Computed values

* Sn2AuPd2Ag (P-3m1), (10-10)-oriented surface, 8.0 Å thick: LDA (remark: doubtful: it includes the strain energy of another functional's geometry) surface energy 1.17 J/m2
* ordered HgSe0.5Te0.5 (R3m), neutral Hg-site vacancy (next to 3 Se and 1 Te), 28-atom host supercell, chemical potentials taken from the elemental phases: PET-MAD-S 1.6 (machine-learned potential) formation energy 1.56 eV
* NaLiGe2Si2N6 (Cm): PBE hole effective mass mh* harmonically averaged over directions 1.625 m_0, GH 93.14 GPa, VRH Young's modulus 231.0 GPa, ω_max(Γ) of the simulation cell 988.1 cm-1, ΔE_mix vs. Cm NaGeSiN3 and Cm LiGeSiN3 32.32 meV per atom, ν_VRH 0.240
* Au, (311) film, about 9 Å thick, with Al for the outermost Au: PBEsol mean distance to the closest neighbouring atom 2.595 angstrom, thickness t measured between outermost atomic centres 6.462 angstrom, minimum distance d_min from a substitution site to any atom in the rest of the slab 2.534 angstrom
* Ga2InSc3N6 (Cm), neutral Sc on the Ga site (site 1 of 2), 24-atom host supercell, chemical potentials taken from the elemental phases: RPBE (remark: doubtful: it includes the strain energy of another functional's geometry) formation energy -3.70 eV
* tungsten disulfide (WS2) (P6_3/mmc): PBE0 computed largest gap near EF 2.118 eV, computed HOMO-LUMO energy gap ΔEHL 2.118 eV; vs experimental value: band gap = 1.35 eV (2H)
* Sc2InN3 (P-3m1), (10-10) surface, 8.4 Å film: PBEsol mean distance to the closest neighbouring atom 2.083 angstrom, geometric slab thickness excluding atomic radii 7.255 angstrom, shortest interatomic distance d_min 1.992 angstrom
* Rh6B2Sn5 (P-62m): PBEsol N(E) within ~0.4 eV of EF 0.309 states/eV per atom
* Hf3S5Te, sheet: PBE (remark: doubtful) IP 5.13 eV
* B2 potassium iodide, (110)-oriented surface, 9.2 Å thick: PBE0@PBE electron affinity χ 1.45 eV; vs experimental value: KI (Fm-3m): electron affinity = 1.1 eV
* Zn3Cd2MgO6, (10-10) film, approximately 10 Å in thickness, {11-20}-oriented in the parent hexagonal frame, copper in place of the outermost cadmium: r2SCAN electron affinity χ 5.21 eV
* zinc-blende SiGe (F-43m), (110) surface, 13.9 Å film, hydrogen-capped: PBE distance between the slab's top and bottom atomic planes, not counting H 11.83 angstrom, minimum interatomic distance excluding H atoms 2.410 angstrom
* ε-InAu3, In-site Cd, 25% Cd substitution: r2SCAN a 4.778 angstrom, lattice parameter b 5.820 angstrom, c 5.274 angstrom, average bond length at the dopant site (12 nearest neighbors) 2.956 angstrom, lattice volume change on a per-atom basis -0.544 %
* VAlC2 (P6_3mc), (10-10)-oriented surface, 8.6 Å thick: PBEsol electron affinity χ 5.12 eV
* ordered Mg0.5Zn0.5O (R3m), (11-20)-oriented surface, 8.2 Å thick: LDA electron affinity χ 4.08 eV
* PbZnS2 (R-3m), Bi substituting for Pb, under -4.5% of biaxial strain in the (0001) plane (on the ordered crystal's own axes), 1 in 8: LDA (remark: doubtful) M_tot per cell 0.000 μB, highest spin moment of any atom 0.000 μB
* scandium aluminate perovskite, (001)-oriented surface, 7.5 Å thick: LDA electron affinity χ 3.19 eV
* Mo2WTa3 (Amm2): EAM (force field) V/N 16.7 Å^3/atom
* GeSi2N4 (P2_1/m), (010)-oriented surface, 4.4 Å thick: LDA computed VBM–CBM gap 0.63 eV
* PtSnS4 (Imma): PBEsol V/N 21.9 Å^3/atom
* Pd3IrCo12 (P-6m2): r2SCAN (remark: doubtful: it includes the strain energy of another functional's geometry) E_form 0.07 eV atom⁻¹
* ScGa2AlN4 (P3m1): r2SCAN a 3.237 angstrom, c 10.47 angstrom, theoretical density 4.674 g/cm^3, mean distance to the closest neighbouring atom 1.947 angstrom, average distance between Ga and its 4 nearest neighbours 1.965 angstrom
* ZnCdBeSe3 (P3m1), (11-20)-oriented surface, 7.9 Å thick: HSE06@PBE computed VBM–CBM gap 2.85 eV
* CoFeB2 (Pmn2_1), (100)-oriented surface, 9.0 Å thick: PBEsol work function 5.15 eV
* ordered GeSe0.5S0.5 (Pmc2_1), sheet, 2L: HSE06@PBE (remark: doubtful) IP 4.87 eV; vs experimental value: GeSe0.5S0.5 (alloy, Pnma): ionisation energy = 5.6 eV (XPS)
* Ga3PAsSb (P3m1): SevenNet-l3i5 (machine-learned potential) elastic stiffness constant C44 26.35 GPa
* β-germanium nitride, neutral N-site vacancy (site 1 of 2), supercell of 28 atoms, under nitrogen-rich conditions: LDA (remark: doubtful: it includes the strain energy of another functional's geometry) formation energy 3.45 eV
* CrCoS2Br2, neutral Co-site vacancy in a sheet, supercell size: 36 atoms: PBEsol thickness t measured between outermost atomic centres 5.476 angstrom, average nearest-neighbor outward relaxation at the defect site 0.144 angstrom, maximum host-atom displacement Δr_max 0.344 angstrom
* rock-salt indium nitride: PBEsol V/N 12.6 Å^3/atom; vs experimental value: InN (P63mc): volume = 15.39 Å³/atom (diffraction)
* PdIr (R-3m), (10-11)-oriented surface, 7.1 Å thick: PBE N(E) within ~0.2 eV of EF 1.450 states/eV per atom
* rutile MgF2 (P42/mnm), (001) surface, 10.7 Å film: PBEsol electron affinity χ 1.73 eV
* MoHfN2 (P-6m2), Hf-site Na, 1 of 9 replaced: PET-MAD-S 1.6 (machine-learned potential) substitution energy 1.36 eV